Calculated properties

Formula & Space group & System & Functional & Calculated smallest direct gap [eV] & measured \\
\hline
GaAl$_3$As$_4$(010) surface & Cm & thickness t = 6.0 Å & LDA & 0.913 & bulk Ga0.25Al0.75As (alloy, F-43m): smallest direct gap 2.42 eV (300 K, Schottky barrier photoresponse) \\
alpha-quartz silicon dioxide(0001) surface & P3$_1$21 & thickness t = 5.5 Å & PBEsol & 3.644 & bulk SiO2 (P42/mnm): optical gap 8.75 eV (single crystal, 290 K, optical absorption threshold) \\
InGa2As3 & I-4m2 & (100) surface, 8.3 Å film & rVV10 & 0.657 & - \\
Sb$_2$SeTe$_2$ & R3m & sheet, thickness 1 layer & HSE06@PBE & 1.210 & bulk Sb2SeTe2 (alloy, R-3m): band gap 0.38 eV (4.2 K, infrared transmission) \\
bismuth(III) selenide(001) surface & Pnma & thickness t = 11.4 Å & PBEsol & 1.183 & bulk Bi2Se3 (tetradymite, R-3m): band gap 0.27 eV (298 K) \\
BiSbS$_3$ & R3m & sheet, thickness 1 layer & PBE+D3 & 1.228 & - \\
MgCdSe$_2$(11-20) surface & P3m1 & thickness t = 8.6 Å & HSE06@PBE & 2.836 & - \\
bismuth oxyselenide(101) surface & I4/mmm & thickness t = 11.0 Å & PBE0@PBE & 2.815 & - \\
In$_2$GaP$_3$(010) surface & Imm2 & thickness t = 18.2 Å & HSE06@PBE & 1.818 & - \\
CdHgSSe & R3m & - & HSEsol & 0.673 & - \\
brucite H$_2$MgO$_2$ & P-3m1 & - & HSE06@PBE & 6.404 & - \\
CsBaI$_3$(001) surface & Pnma & thickness t = 10.1 Å & HSE06@PBE & 4.672 & - \\
BiSb3Se4Te2 & Pm & sheet, 2 layers & HSE06@PBE & 0.861 & - \\
Bi3SbTe6 & Pm & sheet, 1 layer & LDA & 1.117 & - \\
Zn$_5$S$_4$Te(100) surface & I-4m2 & thickness t = 7.8 Å & HSE06 & 2.413 & - \\
Rh2O3(II)-type aluminum oxide & - & - & LDA & 5.209 & Al2O3 (corundum, R-3c): band gap 9.1 eV (300 K, normal-incidence specular reflectance) \\
SnGe(11-20) surface & R-3m & 4.3 Å film with H-terminated surfaces & PBE & 2.032 & - \\
Cd$_3$S$_2$Se(010) surface & Imm2 & thickness t = 12.6 Å & HSE06 & 2.228 & - \\
lanthanum lutetium oxide(010) surface & P2$_1$/m & thickness t = 5.6 Å & HSE06@PBE & 4.079 & LaLuO3 (Pnma): optical gap 5.6 eV (at an unstated temperature, on a single crystal) \\
aluminium chloride & C2/m & sheet, 3-layer stack & PBE0@PBE & 7.613 & - \\
SnGeS$_2$(010) surface & Cm & thickness t = 7.8 Å & HSE06@PBE & 1.426 & - \\
cotunnite-type calcium hydride(010) surface & - & thickness t = 3.5 Å & HSE06@PBE & 5.035 & - \\
Ge4H & - & sheet, with F for the outermost H & HSE06 & 0.705 & - \\
corundum-type indium(III) oxide(0001) surface & - & thickness t = 4.8 Å & HSE06@PBE & 2.659 & bulk In2O3 (cubic bixbyite, Ia-3): band gap 2.7 eV (single crystal, photoemission) \\
Bi4Sb2Te9 & C2/m & sheet, 1 layer & r2SCAN+rVV10 & 1.198 & - \\
Sn3S2Se4 & Cm & sheet, 2 layers & optB88-vdW & 0.742 & - \\
CdGeBr$_6$ & R3 & - & HSE06@PBE & 2.498 & - \\
hafnium germanate & Cmmm & - & revTPSS & 1.551 & - \\
Sc$_2$AlN$_3$(001) surface & Immm & thickness t = 9.2 Å & PBEsol & 0.871 & - \\
HgZnBiBr & P3m1 & (11-20) surface, 9.4 Å film & PBEsol & 0.492 & - \\
GeSiO$_4$(010) surface & Cmmm & thickness t = 12.3 Å & WC & 2.465 & - \\
Sn$_2$GeZnO$_4$ & Pm & sheet, thickness 1 layer & rVV10 & 2.392 & - \\